Computed values

crystal & space group & system & functional & result & lab value \\
\hline
rock-salt TaC & - & neutral Ta vacancy & r2SCAN & energy to create a vacancy of the most electropositive constituent 3.24 eV; change in net magnetic moment per vacancy 0.00 Bohr magnetons & - \\
CaPbSiO$_5$ & C2/c & - & r2SCAN & crystallographic density D$_x$ 5.67 g/cm^3; formation energy with respect to competing phases 25 meV atom⁻¹; atomization energy per atom 5.33 eV/atom & - \\
copper arsenide Cu$_3$As & P6$_3$/mmc & (11$\bar{2}$2) surface & r2SCAN+rVV10 & surface formation energy 1.08 J/m2 & - \\
barium platinum germanide BaPtGe & P2$_1$3 & - & r2SCAN & volume 26.1 Å^3/atom & volume = 25.59 Å³/atom (diffraction) \\